HSE06 predicts that BaMn2N2 (I4/mmm) has an average volume per atom of 15 Å3/atom.
r2SCAN gives YCu3O6 (Ia-3) an average volume per atom of 11 Å3/atom.
r2SCAN gives Ti2Mn3CoGa2 (Pn-3m) an average volume per atom of 14 Å3/atom.
r2SCAN gives VCu2Zn (Imm2) an average volume per atom of 12 Å3/atom.
r2SCAN gives PrCo2As2 (I4/mmm) an average volume per atom of 17 Å3/atom.
r2SCAN predicts that Ti2MoN4 (Pnma) has an average volume per atom of 11 Å3/atom.
rev-vdW-DF2 gives Pd3As2S6 (P-3m1) an average volume per atom of 20 Å3/atom.
r2SCAN predicts that W3B (R-3c) has an average volume per atom of 14 Å3/atom.
r2SCAN+rVV10 predicts that Ca2ZrS4 (Pbam) has an average volume per atom of 23 Å3/atom.
r2SCAN+U+rVV10 gives CrF4 (C2/c) an average volume per atom of 12 Å3/atom. As measured, it has a volume of 12.42 Å³/atom (diffraction).
r2SCAN gives CaMnTiN3 (Imm2) an average volume per atom of 12 Å3/atom.
r2SCAN gives HfNbNi2 (R3m) an average volume per atom of 15 Å3/atom.